Crystal & Symmetry & System & Method & Result & measured \\
\hline
orthorhombic ZrGeO$_{4}$ & Cmmm & +1% [100] uniaxial strain & GGA-PBEsol & static dielectric constant κ 24.4 & - \\
cubic Ti$_{3}$Ni$_{3}$B & Fd-3m & - & GGA-PBE & unit cell dimension a 11.26 Å & - \\
rhombohedral ordered CuGa$_{0.25}$Al$_{1.75}$ & R3m & - & MACE-MPA-0 (machine-learned potential) & C$_{44}$ 44.71 GPa & - \\
cubic Fe$_{3}$Sn & Fm-3m & - & GGA-PBE & D(E) averaged from about 0.2 eV below to about 0.2 eV above E$_{F}$ 0.820 states/eV per atom; avg. Fermi velocity v$_{F}$ 3.542 10⁵ m/s; spin polarisation in the vicinity of the Fermi level -41.45 %; largest atomic spin magnetic moment 2.554 Bohr magnetons & Fe3Sn (P63/mmc): ordered moment 2.2 μB (for Fe, saturation magnetisation) \\
Ge5Si3 & Cm & -2% uniaxial strain along [010] & GFN1-xTB (tight binding) & E$_{strained}$ − E$_{unstrained}$ 3.285 meV/atom; axial stress under uniaxial loading (tensile positive) -2.219 GPa & - \\
cubic CsSnI3 & Pm-3m & -1.6% biaxial strain in the (111) plane & PET-MAD-S 1.6 (machine-learned potential) & E$_{strained}$ − E$_{unstrained}$ 1.630 meV/atom; average in-plane stress (tensile positive) -0.344 GPa & - \\
orthorhombic SrSnO$_{3}$ & Imma & +0.75% isotropic strain within the (001) plane & GGA-PBE & distance from Sn to its farthest first-shell neighbor 2.097 Å; out-of-plane strain ε$_{⊥}$ for the (001) orientation -0.492 % & - \\
MoSi2-type AlAu$_{2}$ & - & - & GGA-PBE & atomic volume 16.8 A^3/atom & - \\